DFT results

DFT-PBE run on Ti2NbCu (P4/mmm) finished: atomic volume = 16.1 Å³/atom
hybrid DFT (HSE06) run on OsAsTe (F-43m, No. 216) finished: calculated energy gap = 0.52 eV
r2SCAN+U run on Li2TiO3 (C2/m), no spin finished: atomic volume = 8.8 Å³/atom; vs experiment: Li2TiO3 (C2/c): volume = 8.86 Å³/atom (diffraction)
DFT-PBE run on Sc2TiVSi2 (P-4m2, No. 115) finished: atomic volume = 17.4 Å³/atom
DFT (r2SCAN) run on WBeB2 (Pnma, No. 62) finished: atomic volume = 8.5 Å³/atom
r2SCAN+rVV10 run on AgInOCl2 (Pmmn, No. 59) finished: enthalpy of formation = -1.28 eV per atom
DFT-PBE run on Na3RuO4 (P2/c) finished: enthalpy of formation = -1.39 eV per atom
DFT (r2SCAN) run on NaBaSb (Pnma, No. 62) finished: atomic volume = 35.2 Å³/atom